DFT results

When orthorhombic Ba2BiInSe5 (Cmc21) is calculated with r2SCAN, the volume is 31.1 Å³ per atom. Experiment gives it a volume of 30.29 Å³/atom (293 K, diffraction).
When red bronze KMo3O9 (C2/m) is calculated with revTPSS, the volume is 14.6 Å³ per atom. When it is measured, the volume is 13.59 Å³/atom (diffraction).